{"formula": "HgSO₄", "sg": "#31", "xc": "HSE06 hybrid DFT", "calculated bandgap energy [eV]": 3.22, "lab value": "band gap 4.13 eV (298 K, UV-Vis-NIR transmittance)"}
{"formula": "Ni8ZnSi2", "sg": "C2/m", "xc": "r2SCAN meta-GGA", "calculated bandgap energy [eV]": 0.00}
{"formula": "PbZrO₄", "sg": "#13", "xc": "r2SCAN meta-GGA", "calculated bandgap energy [eV]": 2.28}
{"formula": "GaPSe₂S₂", "sg": "#16", "xc": "HSE06 hybrid DFT", "calculated bandgap energy [eV]": 2.57}
{"formula": "Al2CS", "sg": "I-42d", "xc": "HSE06 hybrid DFT", "calculated bandgap energy [eV]": 2.51}
{"formula": "Zn₂InSbO₆", "sg": "#146", "xc": "HSE06 hybrid DFT", "calculated bandgap energy [eV]": 3.09}
{"formula": "HgAu2Se2", "sg": "C2/m", "xc": "HSE06 hybrid DFT", "calculated bandgap energy [eV]": 1.91}
{"formula": "La₂I₃Cl₃", "sg": "#174", "xc": "HSE06 hybrid DFT", "calculated bandgap energy [eV]": 3.85}